Compound, Symmetry, System, observed, Functional, Remark, Result
SnSrRb2S4, "I-42m, tetragonal", cell parameters taken from K2SrSnS4, -, DFT-r2SCAN, without LO-TO splitting, maximum zone-center phonon frequency (no LO-TO splitting) 335 cm-1
ZnSc6GeN8, "P-42m, tetragonal", -, -, DFT-PBEsol, -, long-wavelength refractive index n∞ averaged over polarisation directions 2.627
Al3P2As, "Pmn21, orthorhombic", -, -, GFN1-xTB (tight binding), -, cell volume per atom 21.5 Å³/atom
Ta2Ca4O9, "P63/m, hexagonal", -, -, optPBE-vdW, -, electron band mass 1.36 m_0
Ga4Cu2Fe, "I4/mmm, tetragonal", (100)-plane biaxial strain: -2%, -, MACE-MPA-0 (machine-learned potential), without LO-TO splitting, maximum zone-center phonon frequency (no LO-TO splitting) 274 cm-1
Sr2BaBPO3, "P63mc, hexagonal", -, -, MACE-MPA-0 (machine-learned potential), -, vt (polycrystal) 2.825 km/s; θD^el 343.3 K
MoZrSi, "Fmmm, orthorhombic", -, -, DFT-r2SCAN, -, formation energy from the elements -0.53 eV per atom
PdFe3P, "Pm-3m, cubic", -, -, PET-OMat-S (machine-learned potential), -, cell volume per atom 14.8 Å³/atom
RbCdClBr2, P21/m, -, -, PET-OMAD-S (machine-learned potential), -, Voigt–Reuss–Hill shear modulus 6.46 GPa; E_VRH 16.92 GPa; VRH Poisson's ratio 0.310; longitudinal wave speed cL in a polycrystal 2.390 km/s; vt (polycrystal) 1.253 km/s; θD^el 131.8 K
AsSBr, "P63mc, hexagonal", -, -, rMS-RPBEl, -, electron band mass 0.93 m_0
Y2SbO2, "I4/mmm, tetragonal", -, -, DFT-HSE06, -, bulk modulus 79 GPa
half-Heusler IrZrSb, -, (001)-plane biaxial strain: -1.2%, -, DFT-r2SCAN, -, ρ 10.75 g/cc; nearest-neighbor distance averaged over all atoms 2.730 Å; minimum first-shell distance around Sb 2.730 Å; d_max from Sb to its first coordination shell 2.730 Å; relative change in the (001) interplanar spacing 1.085 %
ZnCd2S3, "P63mc, hexagonal", -, -, vdW-DF-cx, -, calculated Eg 1.37 eV
CIN, "R3m, rhombohedral", -, "highest zone-centre phonon 2172 cm⁻¹ (78 K, Raman)", PET-MAD-S 1.6+D3(BJ) (machine-learned potential), without LO-TO splitting, maximum zone-center phonon frequency (no LO-TO splitting) 2141 cm-1
CuNa2PS4, "I-4, tetragonal", cell parameters taken from Ag2CuPS4, -, optB88-vdW, -, calculated Eg (direct) 2.486 eV
Rh2YCa, "P4/mmm, tetragonal", -, -, DFT-PBEsol, -, Voigt–Reuss–Hill shear modulus 37.36 GPa; E_VRH 98.71 GPa; C11 146.1 GPa; C12 72.26 GPa; C13 65.02 GPa; C33 133.0 GPa
CdHgS2, P3m1, 4 + 4 superlattice, -, r²SCANh, -, calculated Eg 0.90 eV
Ti3Ni2Ga, P4/mmm, -, -, DFT-HSE06, -, "near-Fermi-level density of states (DOS, window half-width ≈ 0.2 eV) 0.635 states/eV per atom; Voigt–Reuss–Hill shear modulus 45.59 GPa; E_VRH 123.9 GPa; C11 194.2 GPa; C12 139.2 GPa; C13 106.1 GPa"
Zn2Mg2SeS3, "C2, monoclinic", -, -, DFT-PBEsol, -, static dielectric constant ε0 8.0
wurtzite gallium phosphide, -, (11-20)-plane biaxial strain: +1.5%, "GaP (P63mc): band gap 2.19 eV (nanostructure, film, 10 K, photoluminescence excitation)", DFT (LDA), -, calculated Eg 1.15 eV
CrLi2OF5, "Cm, monoclinic", cell parameters taken from Li2MoOF5, -, MVS, -, largest atomic spin magnetic moment 1.244 μB
As4Se5, "P21/m, monoclinic", -, -, r²SCAN+D3(BJ), -, calculated Eg 1.47 eV
magnesium tin nitride, "I-42d, tetragonal", -, -, DFT-r2SCAN, -, ρ 5.094 g/cc; nearest-neighbor distance averaged over all atoms 2.080 Å; lattice parameter a 4.828 Å; c-axis lattice parameter 9.569 Å; average of the 4 shortest interatomic distances from the N site 2.084 Å
Rb3KI4Br2Cl2, "P1, triclinic", -, -, MGGAC, doubtful, electron band mass 1.11 m_0